DFT results

formula & space group & measured & theory & remark & calculated band gap [eV] \\
\hline
RbLaTiO4 & P4/nmm & - & DFT (r2SCAN) & - & 2.84 \\
TlBiTe$_{2}$ & R$\bar{3}$m, rhombohedral & - & hybrid DFT (HSE06) & - & 0.67 \\
Na$_{2}$TiO$_{3}$ & Imm2, orthorhombic & - & hybrid DFT (HSE06) & - & 5.34 \\
Ca$_{2}$Sn$_{2}$GeTe$_{5}$ & R$\bar{3}$m, rhombohedral & - & hybrid DFT (HSE06) & - & 1.01 \\
Cs3Rb2ThP3 & C2/m & - & r²SCAN+rVV10 & - & 1.34 \\
Li3BaCd2P3 & P63/mmc & - & hybrid DFT (HSE06) & - & 1.37 \\
Sn(NH$_{2}$)F & P2$_{1}$/m, monoclinic & - & HSE06+D3 & - & 2.50 \\
CsSiPTe & Cc & - & DD-r²SCANH with spin-orbit coupling & - & 2.52 \\
RbCu$_{2}$TaS$_{4}$ & Pbcm, orthorhombic & - & hybrid DFT (HSE06) & - & 2.99 \\
CaMg$_{2}$Sb$_{2}$ & P$\bar{3}$m1, trigonal & - & r²SCAN+rVV10 & - & 1.13 \\
CuPO2F2 & Cmcm & - & an optimally tuned hybrid with spin-orbit coupling & - & 5.68 \\
MgAgAl & Amm2, orthorhombic & - & DFT (r2SCAN) & - & 0.00 \\
CaB$_{2}$O$_{3}$F$_{2}$ & P31m, trigonal & - & DFT (r2SCAN) & - & 7.74 \\
Tb$_{2}$Pd$_{2}$In & Immm, orthorhombic & - & DFT (r2SCAN) & 4f levels left out & 0.00 \\
Li$_{10}$Zn$_{4}$O$_{9}$ & P4$_{2}$/nmc, tetragonal & - & GW (G0W0@r²SCAN) & - & 5.11 \\
PbI$_{2}$ & P4$_{2}$/nmc, tetragonal & PbI2 (hexagonal, P-3m1): band gap = 2.32 eV (298 K) & DD-r²SCANH with spin-orbit coupling & - & 2.12 \\
KVBr$_{6}$ & I$\bar{4}$, tetragonal & - & r²SCAN+rVV10 & - & 0.56 \\
LiSi$_{6}$S & R$\bar{3}$m, rhombohedral & - & DFT (r2SCAN) & - & 0.89 \\
wurtzite-stannite ZnAg$_2$GeS$_4$ & - & ZnAg2GeS4 (phase not stated): band gap = 2.5 eV (powder) & hybrid DFT (HSE06) & - & 1.93 \\
Li$_{2}$NiGe & F$\bar{4}$3m, cubic & - & DFT (PBEsol) & - & 0.00 \\
beta-LiRhO$_{2}$ & - & - & DD-r²SCANH with spin-orbit coupling & - & 3.55 \\
Sn(SO$_{4}$)I$_{2}$ & P4/nmm, tetragonal & - & r²SCAN+rVV10 & - & 1.51 \\
RbNbWO$_{6}$ & Imma, orthorhombic & - & hybrid DFT (HSE06) & - & 4.10 \\
ScInS$_{2}$ & R$\bar{3}$m, rhombohedral & - & hybrid DFT (HSE06) & - & 0.79 \\
LiNbS$_{2}$ & R3m, rhombohedral & - & DFT (r2SCAN) & - & 0.87 \\
SrAl$_{4}$S$_{7}$ & P6$_{3}$, hexagonal & - & DFT (r2SCAN) & - & 3.09 \\
LiGaO$_{2}$ & Pna2$_{1}$, orthorhombic & band gap = 5.6 eV (powder, optical band gap) & hybrid DFT (HSE06) & - & 5.09 \\
K2SrCdSb2 & Pmc21 & - & hybrid DFT (HSE06) & - & 0.90 \\
NbO2Cl & P21/m & - & hybrid DFT (HSE06) & - & 3.95 \\
Ba2LaVO6 & Cmc21 & - & hybrid DFT (HSE06) & - & 4.32 \\
AcZn$_{3}$N$_{3}$ & P6$_{3}$/mmc, hexagonal & - & hybrid DFT (HSE06) & - & 1.52 \\
NaBeP & P6$_{3}$/mmc, hexagonal & - & DFT (r2SCAN) & - & 1.78 \\